1. (11-20) CsCoF3 surface [P6_3/mmc], slab thickness = 12.5 Å: r²SCAN (remark: doubtful: the cell isn't fully relaxed) ionization potential 4.31 eV
2. Ca2ZnO3 [Immm], neutral oxygen monovacancy (V_O) (site 1 of 2), 30 atoms per supercell, pure elements as reference: GGA-PBEsol defect formation enthalpy ΔHf 5.46 eV
3. BaAg2Sn3 [P6/mmm]: GGA-PBEsol density of states within about 0.4 eV of the Fermi energy 0.393 states/eV per atom
4. Mo2Ru3Si3Ge2 [P2/m], neutral germanium antisite on the silicon site (Ge_Si) (next to 2 Ge, 4 Mo, 4 Ru and 4 Si), 30 atoms per supercell, pure elements as reference: GGA-PBEsol defect formation enthalpy ΔHf 0.63 eV
5. (10-11) AlB2 surface [P6/mmm], slab thickness = 18.3 Å: GGA-PBEsol density of states within about 0.2 eV of the Fermi energy 0.100 states/eV per atom
6. (001) GdS2 surface [P2_1/c], slab thickness = 15.5 Å: r²SCAN magnetization M 2.33 Bohr magnetons per atom
7. IrNi3Si4 [R3], Co substituting for Ni, 1 in 12: GGA-PBEsol density of states within about 0.4 eV of the Fermi energy 0.297 states/eV per atom
8. Sr2NiH4 [I4/mmm]: PBEsol+DMFT largest lasting magnetic moment of any d shell in the paramagnetic regime 0.048 μ_B, largest instantaneous d-shell magnetic moment 0.847 μ_B
9. GaSiGe2C3N [Pm]: AFQMC cohesive energy per atom 5.470 eV per atom
10. (110) MoPt2Cu surface [P4/mmm], slab thickness = 5.8 Å: HSE (remark: doubtful: it includes the strain energy of another functional's geometry) surface energy σ 2.46 J/m2
11. (110) Co3Al2Si surface [P4/mmm], slab thickness = 3.9 Å: MACE-MPA-0 (machine-learned potential) surface energy σ 1.86 J/m2
12. RuInI6 [C2], isolated sheet, layer count 2: rev-vdW-DF2 average distance from each atom to its closest neighbor 2.723 Å, distance between the outermost atomic planes 9.655 Å, average interlayer spacing 6.467 Å
13. chalcopyrite CuInTe2, arsenic on the indium site (As_In), substituted fraction x = 1/8: r2SCAN0 (remark: doubtful: the step to a band edge, which was taken from another method's bands, may not hold here) calculated largest spacing between adjacent energy levels near the Fermi level 1.780 eV, calculated highest occupied to lowest unoccupied eigenvalue gap 1.780 eV [measured: undoped CuInTe2 (I-42d): band gap 1.0 eV]
14. (010) CuGeO3 surface [P2_1/c], slab thickness = 13.5 Å: GGA-PBEsol (remark: doubtful: two programs disagree under PBEsol) magnetization M 0.20 Bohr magnetons per atom
15. pyrite-type PdSe2, germanium on the palladium site (Ge_Pd), substituted fraction x = 1/8: GGA-PBEsol ΔE_sub 0.95 eV
16. Hf4BiAsP2 [P-6m2]: GGA-PBEsol density of states within about 0.4 eV of the Fermi energy 0.281 states/eV per atom
17. antiperovskite MgCo3C, lead on the magnesium site (Pb_Mg), substituted fraction x = 1/8: HSE (remark: doubtful) density of states within about 0.4 eV of the Fermi energy 0.386 states/eV per atom, total spin moment per cell 35.01 μ_B
18. AlB2-type MnB2, palladium on the manganese site (Pd_Mn), substituted fraction x = 1/8: HSE (remark: not the ground state; doubtful: it includes the strain energy of another functional's geometry) ΔE_sub 0.99 eV
19. Ca2Zn3Ga4Sn [P-4m2], neutral Zn vacancy (5-fold site), 30-atom cell: HSEsol density of states within about 0.4 eV of the Fermi energy 0.265 states/eV per atom
20. CoPdAu2In [P3m1], magnesium on the indium site (Mg_In), substituted fraction x = 1/6: r²SCAN density of states within about 0.4 eV of the Fermi energy 0.458 states/eV per atom, total spin moment per cell 0.033 μ_B, max. atomic spin moment ms 2.145 μ_B, spin polarization P close to the Fermi level 0.30 %
21. (010) TaRu6Ga5 surface [Cmmm], slab thickness = 19.2 Å: GGA-PBEsol density of states within about 0.2 eV of the Fermi energy 0.767 states/eV per atom
22. CoPdSb2 [P-3m1], (10-10) surface, 17.1 Å film: GGA-PBEsol E_vac − EF 4.66 eV
23. Co2B [I4/mcm]: MS-PBEl magnetization M 0.85 Bohr magnetons per atom [measured: saturation moment per atom 0.5222 μB (single crystal, easy-axis spontaneous magnetization from Arrott-Belov plots)]
24. (010) NbCuSn surface [Pnma], slab thickness = 7.8 Å: r2SCAN+D3(BJ)-ATM E_vac − EF 4.26 eV